Computed values

compound & symmetry & case & method & result & measured \\
\hline
Ba2(O2)F2 & C2/m & - & DFT (r2SCAN) & shear modulus 30 GPa; elastic modulus 78 GPa & - \\
CsMo3S3 & P63/m & - & G₀W₀@r2SCAN & hot-electron inelastic mean free path at 5 eV calculated with G0W0 2.0 nm & - \\
Lu2SiO5 & P21/c & - & DFT (r2SCAN) & compression modulus 124 GPa & Lu2SiO5 (C2/c): bulk modulus 113 GPa (polycrystal, 295 K, impulse excitation) \\
Lu2UO6 & Immm & - & TASK & TASK-calculated energy separation between the lowest direct gap and the fundamental gap 0.09 eV & - \\
Zr3NiC & Cmcm & - & linear response in r2SCAN & total EPC strength 0.32 & - \\
(01-18) C2 Ti1 V2 surface & R-3m & - & DFT (r2SCAN) & surface energy γ 2.48 J m⁻² & - \\
rhombohedral AlF3 & - & temperature: 300, mass of: Al, mass: 114.8 & Boltzmann equation in the hybrid HSE06, with Al's mass set to 114.8 & wave-like tunneling fraction of κL at room temperature from the HSE06 Boltzmann transport equation with one element's atomic mass altered 3.10 %; four-phonon scattering fraction for heat-carrying phonons at room temperature (BTE, HSE06, one element's mass changed) 8.5 %; MFP above which phonons carry half of the heat at room temperature (HSE06 Boltzmann transport, mass of one element altered) 12.6 nm; κL along a at room temperature (HSE06 BTE, one element's mass changed) 10.59 W/(m K); lattice thermal conductivity along the b axis at room temperature from the Boltzmann transport equation in HSE06 with the atomic mass of one element changed 10.59 W/(m K); lattice thermal conductivity along the c axis at room temperature (BTE, HSE06) with the atomic mass of one element altered 13.14 W/(m K) & - \\
Ni3Sn-type LaAl3 & P63/mmc & - & DFT (r2SCAN) & formation energy per atom -0.48 eV atom⁻¹ & formation enthalpy -176 kJ/mol (powder, direct calorimetry) \\
zinc-blende BeS & F-43m & - & a thermal average over PBEsol's bands (fitted to HSE06's, with spin-orbit coupling) & conductivity effective mass of holes from the HSE06 band structure 0.771 m_0 & - \\
Ag2 Ca1 Se4 Si1 & I222 & - & r2SCAN+rVV10 & formation energy per atom -0.79 eV atom⁻¹ & - \\
Ge2SeS2 & Cc & - & DFT (r2SCAN) & electronic dielectric permittivity εel (r2SCAN meta-GGA) 6.12 & - \\
O6 Pb1 Ti2 & P-31m & - & DFT (r2SCAN) & shear modulus 87 GPa; elastic modulus 225 GPa & - \\
Sr2TeBr2 & R-3m & - & r2SCAN+rVV10 & calculated density 4.18 g/cm^3; energy relative to competing phases 44 meV/atom; cohesive energy 4.10 eV atom⁻¹ & - \\
(10-11) Fe2 Zn1 surface & P-3m1 & - & DFT (r2SCAN) & work function φ 3.93 eV & - \\
InGaO2 & R-3m & - & hybrid DFT (HSE06) & calculated density 7.13 g/cm^3; energy relative to competing phases 82 meV/atom & - \\
Li3 O4 Sb1 & P2/c & - & r2SCANh & magnetization M 0.00 μB/atom & - \\
Cs1 In3 Pb1 & Cmcm & - & r2SCAN+rVV10 & calculated density 6.83 g/cm^3; energy relative to competing phases 14 meV/atom; cohesive energy 2.58 eV atom⁻¹; electronic density of states at the Fermi level N(EF) 0.37 per eV per atom & - \\
ScGa & Cmcm & - & DFT (r2SCAN) & calculated density 4.78 g/cm^3; cohesive energy 4.12 eV atom⁻¹; electronic density of states at the Fermi level N(EF) 0.649 per eV per atom & - \\
rhombohedral Sb & R-3m & - & r2SCAN+rVV10 & volume per atom 30.8 Å³/atom & volume 30.20 Å³/atom (diffraction) \\
Ga2 Ge1 Li2 S6 & Fdd2 & - & DD-RSH-CAM with spin-orbit coupling & calculated band-gap energy 4.61 eV & band gap 3.51 eV (orthorhombic, 300 K) \\
(203) Al16 Pt3 Sc4 surface & P4/mmm & - & DFT (r2SCAN) & surface energy γ 1.37 J m⁻² & - \\
In11 La4 Ni6 Sr1 & Cmmm & - & DFT (r2SCAN) & line resistivity at 8 nm linewidth and 300 K (square cross-section, r2SCAN with any spin-orbit coupling correction) 38.9 μΩ·cm; Drude relaxation time at room temperature 19.3 fs; Ziman resistivity ρe-ph at T = 77 K (r²SCAN plus SOC correction, if any) 9.63 μΩ·cm; ħω_p (r²SCAN) 2.25 eV; (1/ρ)(dρ/dT) of the phonon-limited resistivity at room temperature in r2SCAN with any SOC correction 0.348 % per K; ratio of worst-direction to best-direction resistivity in r2SCAN, after any SOC correction 4.77 & - \\
BaZnO2 & P3121 & - & PBE0 & electronic dielectric constant 3.58; frequency of the softest optical mode at the Brillouin-zone center 72 cm-1; highest Γ-point phonon frequency including LO–TO splitting 632 cm-1 & - \\
P4 Ti1 W3 & P-6m2 & - & DFT (r2SCAN) & compression modulus 223 GPa & - \\